## monoclinic Er₃S₆Sm (P2₁/m), (3 0 1̄) facet, outermost layer S, subsurface 2 S, S and 2 S, from the bulk band edges
HSE06 results
remark: 4f levels left out
electron affinity χ: 4.9 eV

## defect spinel O₈Ti₃Zn₂, (2 1 0) facet, outermost layer O (out of TiO), subsurface O, Zn, TiO₃, Ti (out of TiO) and 3 O, from the bulk band edges
HSE06 results
electron affinity χ: 4.3 eV

## orthorhombic germanium(II) selenide, (0 0 1) facet, outermost layer Ge, subsurface Se, from the bulk band edges
HSE06 results
electron affinity χ: 3.5 eV
expt.: GeSe (Pnma): electron affinity 4.27 eV (ionisation energy less the band gap)

## cubic ordered GaAs₀.₈₇₅P₀.₁₂₅ (F4̄3m), (1 0 0) facet, outermost layer half a layer of Ga, subsurface 4 As, from the bulk band edges
r2SCAN results
electron affinity χ: 3.7 eV

## tetragonal Ba₃In₂O₆ (I4/mmm), (0 0 1) facet, outermost layer O, subsurface Ba, from the bulk band edges
HSE06 results
electron affinity χ: 2.9 eV

## Ge4SeS3 (Pm), (103) surface, ending in Ge over 2 S, from the bulk band edges
r2SCAN+rVV10 results
electron affinity χ: 4.0 eV

## tetragonal F₄O₅Sr₃Ti₂ (I4/mmm), (0 0 1) facet, outermost layer F, subsurface Sr, from the bulk band edges
HSE06 results
electron affinity χ: 3.3 eV

## perovskite O₃RuY, (1 0 0) facet, outermost layer 2 O, subsurface Y, from the bulk band edges
r2SCAN results
electron affinity χ: 4.2 eV

## triclinic Rb₂Ni(H₂P₂O₇)₂·2H₂O (P1̄), (0 1 0) facet, outermost layer half a layer of O, subsurface H and O, from the bulk band edges
r2SCAN+U results
electron affinity χ: 2.7 eV

## Ni2FeO2(BO3) (Pbam), (001) surface, ending in half a plane of Ni3O4 over NiFe2O6B2, from the bulk band edges
r2SCAN+U results
electron affinity χ: 4.1 eV

## triclinic Ho₂O₁₄S₂Te₂Zn (P1̄), (0 0 1) facet, outermost layer half a layer of Zn, subsurface O, from the bulk band edges
r2SCAN results
remark: 4f levels left out
electron affinity χ: 1.9 eV

## tetragonal LaVO4 (I41/amd), (101) surface, ending in La over 2 O, from the bulk band edges
HSE06 results
electron affinity χ: 1.6 eV

## monoclinic C₁₀H₁₈MnN₂O₈ (P2₁/c), (0 1 0) facet, outermost layer 2 H (out of 3 H), subsurface CH (out of CH₂O), H, HN, CH, HO (out of CH₂O), CO, H (out of 3 H) and CO₂, from the bulk band edges
r2SCAN+rVV10 results
electron affinity χ: 1.4 eV

## C2H10CdCl4N2 (P21/c), (100) surface, ending in H over 2 H, from the bulk band edges
r2SCAN+rVV10 results
electron affinity χ: 2.4 eV

## KCa(NH2)3 (P21/c), (010) surface, ending in H over KNH3, from the bulk band edges
HSE06 results
electron affinity χ: 0.7 eV

## rhombohedral BaCo₂O₈P₂ (R3̄), (0001) facet, outermost layer Co, subsurface 3 O, from the bulk band edges
r2SCAN+U results
electron affinity χ: 3.7 eV

## monoclinic O₇Si₂Ti₂ (C2/m), (0 0 1) facet, outermost layer O, subsurface Si, from the bulk band edges
HSE06 results
electron affinity χ: 7.4 eV

## monoclinic Tl₂Se₃ (dithallium triselenide) (C2/c), (0 0 1) facet, outermost layer Se, subsurface Tl, from the bulk band edges
HSE06 results
electron affinity χ: 3.5 eV

## orthorhombic BaCrF₅ (P2₁2₁2₁), (0 1 0) facet, outermost layer half a layer of F, subsurface BaCrF, F, half a layer of F and F, from the bulk band edges
r2SCAN+U results
electron affinity χ: 3.0 eV

## defect chalcopyrite cadmium gallium telluride (I4̄), (1 1 0) facet, outermost layer half a layer of CdGa, subsurface Te, from the bulk band edges
HSE06 results
electron affinity χ: 3.6 eV

## trigonal BaFe₄O₈Sr (P3̄1m), (0001) facet, outermost layer half a layer of Sr, subsurface 3 O, from the bulk band edges
r2SCAN+U results
electron affinity χ: -0.1 eV

## monoclinic SnTe₄Y₂ (C2/m), (1 0 0) facet, outermost layer half a layer of Sn, subsurface Te, from the bulk band edges
HSE06 results
electron affinity χ: 3.8 eV

## Cd3BeTe4 (P-43m), (110) surface, ending in CdBeTe2 over Te, from the bulk band edges
r2SCAN+rVV10 results
electron affinity χ: 3.9 eV

## monoclinic GeNTe (C2/m), (0 0 1) facet, outermost layer Te, subsurface Ge, from the bulk band edges
r2SCAN+rVV10 results
electron affinity χ: 3.7 eV